Calculated properties

1. W3VMn8 (P3m1): TASK DOS within ~0.4 eV of E_F 1.239 states/eV per atom
2. CuCoO4 (No. 109), at 16 GPa: MACE-MPA-0 (machine-learned potential) volume 9 Å^3/atom
3. SnGa5Ba5 (No. 187), +2.4% biaxial strain in the (0001) plane: HSEsol+SOC DOS within ~0.4 eV of E_F 0.332 states/eV per atom
4. TiPtPb (F-43m): RPA@r2SCAN ΔE_f -0.6 eV/atom
5. AlInS2Se (No. 36), +1.5% biaxial strain in the (010) plane: HSE06+D3 maximum distance from Al to its first-shell neighbors 2.417 angstrom, relative change in the (010) interplanar spacing -1.164 %
6. Sc2IrNi2Pt (C2/c): PET-OMat-S (machine-learned potential) S-wave velocity of the polycrystalline material 2.642 km s⁻¹, elastic Debye temperature θ_D 353.2 K
7. Ga3Nb2Ti (No. 65): PBEsol lowest optical-branch frequency at the BZ center (negative for an imaginary mode) 149.9 cm⁻¹
8. Pt5Co3 (No. 123): PBEsol+DMFT largest long-lived d-shell local moment in the paramagnetic state 1.320 Bohr magnetons, largest instantaneous d-shell moment m_inst 1.810 Bohr magnetons, quasiparticle mass enhancement 1/Z 2.564
9. Al2CrZr3C2 (No. 156): BEEF-vdW calculated VBM–CBM gap 0.0 eV
10. RhGe2 (Fm-3m): rMS-RPBEl DOS within ~0.2 eV of E_F 0.401 states/eV per atom, average electron speed at the Fermi level 7.528 10⁵ m/s
11. CrB-type ZrSi, -1% uniaxial strain along [001]: HSE06 calculated VBM–CBM gap 0.0 eV [measured: unstrained ZrSi (phase not stated): band gap = 0 eV (metallic, no gap)]
12. TiPdPb (F-43m): LDA (remark: without LO-TO splitting) highest Γ-point phonon frequency 212 cm⁻¹
13. Pd4Mo (No. 139): r2SCAN+SOC DOS within ~0.2 eV of E_F 0.940 states/eV per atom
14. Al5GaP6 (No. 157), +1% uniaxial strain along [11-20], other dimensions held: GLLB-SC calculated VBM–CBM gap 2.8 eV
15. ε-SnCu3 (No. 59): SevenNet-0 (machine-learned potential) volume 14 Å^3/atom [measured: volume = 14.05 Å³/atom (diffraction)]
16. Al4Ni3Co2 (No. 47): EAM (force field) (remark: doubtful: it relaxed to a cell whose proportions differ from the given one's by over 8%) volume 16 Å^3/atom
17. InV3 (No. 63), on the lattice of V3Al: r2SCAN average nearest-neighbor distance 2.515 angstrom, average distance from the In site to its 14 nearest neighbors 2.818 angstrom
18. InYCl6 (No. 15): LDA (remark: doubtful: it includes the strain energy of another functional's geometry) ΔE relative to the C2 configuration -8.131 meV/atom
19. Mn5Ga (Cmmm), -0.5% biaxial strain in the (001) plane: PBEsol volume 11 Å^3/atom
20. Al5Cu4Rh (No. 12): MACE-MPA-0 (machine-learned potential) modulus of rigidity (Hill average) 66.54 GPa, Hill Young's modulus E_H 169.8 GPa, Poisson's ratio from the Hill-averaged bulk and shear moduli 0.276, polycrystalline longitudinal elastic wave velocity v_l 6.120 km s⁻¹, S-wave velocity of the polycrystalline material 3.403 km s⁻¹, elastic Debye temperature θ_D 465.7 K
21. InCs2Sb (No. 11): PBEsol (remark: doubtful: the gap is so narrow that the bands may be inverted) directionally averaged hole effective mass (harmonic mean) 0.873 m_0
22. Ni4PdPt2 (No. 12), spins alternating (010) planes: BEEF-vdW magnetic moment 0.0 μB per atom
23. NbScY2O7 (No. 63): MACE-MPA-0 (machine-learned potential) (remark: without LO-TO splitting) highest Γ-point phonon frequency 913 cm⁻¹
24. Ag6Au (No. 166), at 10 GPa: PET-OMat-S (machine-learned potential) volume 16 Å^3/atom